Simulation summary

Task: estimate the rVV10 result for C12H16NiO2S8 (P-1, #2) (under 4 GPa).
Answer: calculated direct band gap 0.428 eV

Task: estimate the AM05 result for orthorhombic NiTiSi (Pnma, #62) (under +1.2% shear between [010] and [001]).
Answer: density of electronic states g(E) within roughly 0.4 eV on either side of the Fermi level 0.541 states/eV per atom

Q: What does SOGGA give for Mo3Ti4 (Cm, #8) ((010) biaxial strain, ε = +2%)?
A: The density of electronic states g(E) within roughly 0.2 eV on either side of the Fermi level is 1.226 states/eV per atom.

Q: What does DFT-PBEsol give for Ni5Fe (Cmmm, #65) (uniaxially strained by +3% along [001])?
A: The net magnetic moment μ is 0.96 μ_B/atom.

Q: What does r2SCAN+rVV10 give for C12H12N2Te2 (P-1, #2) (under 8 GPa)?
A: The mh* (harmonic average over directions) is 0.722 m_e.

Q: What does DFT-PBEsol give for Ba2NiAg3Si2 (P3m1) (at 6 GPa)?
A: The atomic volume is 21.2 Å³ per atom.

Q: What does MACE-MPA-0 (machine-learned potential) give for Be6CdHgTe8 (F-43m)?
A: The incompressibility is 61 GPa.

Task: estimate the SOGGA result for cubic cobalt monoxide (Fm-3m, #225) (remark: not the ground state).
Answer: atomic volume 8.9 Å³ per atom
As measured, it has a volume of 9.68 Å³/atom (diffraction).